First-principles data

hexagonal titanium dioxide (P6$_2$22); CHGNet 0.3.0 (machine-learned potential); volume 20 A^3/atom [lab value: TiO2 (P42/mnm): volume = 10.38 Å³/atom (diffraction)]
glaserite-type V$_2$YK$_3$O$_8$; PBE+U; E$_f$ -2.7 eV atom⁻¹
hexagonal ScInSe$_3$ (P6$_3$/mmc); PBE0; calculated minimum vertical band gap 1.414 eV
monoclinic Ge$_4$SSe$_2$Te (Pm), +1% strain applied along the [100] axis; rev-vdW-DF2; strain energy per atom 0.140 meV atom⁻¹; uniaxial stress (+ tensile, − compressive) 0.186 GPa
orthorhombic NiPd$_2$CrB$_2$ (C222); GGA-PBE; E$_f$ 0.0 eV atom⁻¹
orthorhombic MoWO$_5$ (Amm2); r²SCAN (remark: doubtful: it includes the strain energy of another functional's geometry); E$_f$ -2.2 eV atom⁻¹
HfTaN (Pm), Pm order with 42% unlike pairs; r²SCAN; crystallographic density D$_x$ 14.61 g/cc; mean nearest-neighbour (NN) spacing 2.182 Å; a-axis length 5.551 Å; unit-cell edge length b 3.077 Å; unit cell dimension c 9.936 Å; β (conventional cell) 90.36 °
trigonal AlGa$_4$InN$_6$ (P3m1); r2SCANh; calculated E$_g$ 1.9 eV
wurtzite CdSe (P63mc), +3% uniaxial strain along [0001]; GGA-PBEsol; strain energy per atom 4.597 meV atom⁻¹; uniaxial stress (+ tensile, − compressive) 1.874 GPa
orthorhombic Zn$_2$CdCaO$_4$ (Amm2); HSE; calculated E$_g$ 2.4 eV
monoclinic Ti$_8$Si$_5$Ge$_3$ (Pm), +2% biaxial strain parallel to (001); MACE-MPA-0 (machine-learned potential); strain energy per atom 2.978 meV atom⁻¹; average in-plane stress (tensile positive) 1.666 GPa
B2 RuSc (Pm$\bar{3}$m), +3% [110] uniaxial strain, lateral dimensions fixed; GGA-PBEsol; mean nearest-neighbour (NN) spacing 2.744 Å; distance from ruthenium to the closest atom in its first coordination shell 2.744 Å; maximum first-shell bond length around ruthenium 2.800 Å
zincblende mercury selenide (F$\bar{4}$3m), +2.4% biaxial strain parallel to (111); GGA-PBE; a-axis length 6.323 Å; crystallographic density D$_x$ 7.353 g/cc; mean nearest-neighbour (NN) spacing 2.718 Å; distance from mercury to the closest atom in its first coordination shell 2.718 Å; maximum first-shell bond length around mercury 2.746 Å; relative change in the (111) interplanar spacing -1.844 % [lab value: unstrained HgSe (F-43m): density = 8.25 g/cm³ (300 K); unstrained HgSe (tiemannite, F-43m): a = 6.085 Å (synthetic, X-ray diffraction)]
rhombohedral Co$_4$GeSi$_3$ (R3), shear strain of +3.38% between the [11$\bar{2}$0] and [0001] directions; GGA-PBE; strain energy per atom 4.052 meV atom⁻¹; τ$_{shear}$ 3.395 GPa
cubic Sn$_2$In$_2$O$_7$ (Fd$\bar{3}$m); HSE06@PBE; calculated E$_g$ 2.0 eV
rhombohedral GaInO$_3$ (R32), -1.5% biaxial strain parallel to (11$\bar{2}$0); HSE06@PBE; calculated E$_g$ 3.0 eV [lab value: unstrained GaInO3 (β-Ga2O3 type, C2/m): band gap = 3.3 eV (approximate)]
rhombohedral SnAgAu (R3m); GGA-PBEsol; E$_f$ 0.0 eV atom⁻¹
Cu1 Mg1 O6 Zn4 (P3m1), -3% biaxial strain in the (0001) plane; GGA-PBE; largest single-site spin moment (m$_{max}$) 0.322 μ_B; strain energy per atom 15.02 meV atom⁻¹; average in-plane stress (tensile positive) -6.424 GPa
Ba2CaMoO6 (Fm-3m); r²SCAN; volume 15 A^3/atom [lab value: volume = 14.71 Å³/atom (diffraction)]
hexagonal Hf$_3$C$_2$ (P6$_3$/mmc); r2SCAN+SOC (remark: doubtful); near-Fermi-level density of states (DOS, window half-width ≈ 0.2 eV) 0.230 states/eV per atom
wurtzite InSb (P63mc), +3.6% biaxial strain in the (11-20) plane; rSCAN; volume 37 A^3/atom [lab value: unstrained InSb (F-43m): volume = 33.85 Å³/atom (diffraction)]
rhombohedral TiWCSi (R3m); PET-OMAD-S (machine-learned potential); softest optical mode frequency at q = 0 (negative if unstable) 139.1 1/cm
TaZrCN (R3m); GGA-PBEsol; crystallographic density D$_x$ 10.84 g/cc; mean nearest-neighbour (NN) spacing 2.221 Å; a-axis length 3.179 Å; unit cell dimension c 15.66 Å; average Zr-site bond length (6 nearest neighbors) 2.293 Å
trigonal Zn$_2$PI (P3m1); PBE+D3(BJ); K$_0$ 35 GPa
NbSiC2 (Cm); SevenNet-0 (machine-learned potential); G$_H$ 33.13 GPa; Hill Young's modulus E$_H$ 94.19 GPa; VRH Poisson's ratio 0.422; longitudinal acoustic velocity (polycrystalline average) 6.875 km/s; S-wave velocity of the polycrystalline material 2.530 km/s; elastic Debye temperature θ$_D$ 377.4 K
Y4AgHg2Cd (R-3m); r²SCAN; crystallographic density D$_x$ 8.076 g/cc; mean nearest-neighbour (NN) spacing 3.157 Å; a-axis length 5.219 Å; unit cell dimension c 25.55 Å; average Cd-site bond length (14 nearest neighbors) 3.409 Å
Ti2CrN3 (Immm); GGA-PBEsol; maximum first-shell bond length around chromium 2.088 Å
paraelectric antimony sulfoiodide (Pnma), -1.2% strain applied along the [010] axis; r2SCAN+D3(BJ); maximum first-shell bond length around sulfur 2.686 Å; mean lateral strain ε$_{lat}$ 0.365 %
orthorhombic NiZrSi$_2$ (Pmc2$_1$), +1.5% biaxial strain in (100), no Poisson relaxation; MACE-MPA-0 (machine-learned potential); strain energy per atom 7.415 meV atom⁻¹; average in-plane stress (tensile positive) 5.102 GPa
Sb$_2$SeTe$_2$, sheet; MS2 (remark: doubtful); electron affinity χ 4.1 eV
γ-titanium monohydride (P4$_2$/mmc), -2.4% biaxial strain parallel to (001); r²SCAN; a-axis length 2.879 Å; unit cell dimension c 4.659 Å; crystallographic density D$_x$ 4.203 g/cc; mean nearest-neighbour (NN) spacing 1.852 Å; distance from titanium to the closest atom in its first coordination shell 1.852 Å; maximum first-shell bond length around titanium 1.852 Å
Sc2Ni2Sn (P4/mbm), -1.5% uniaxial strain along [001]; LDA; near-Fermi-level density of states (DOS, window half-width ≈ 0.2 eV) 0.669 states/eV per atom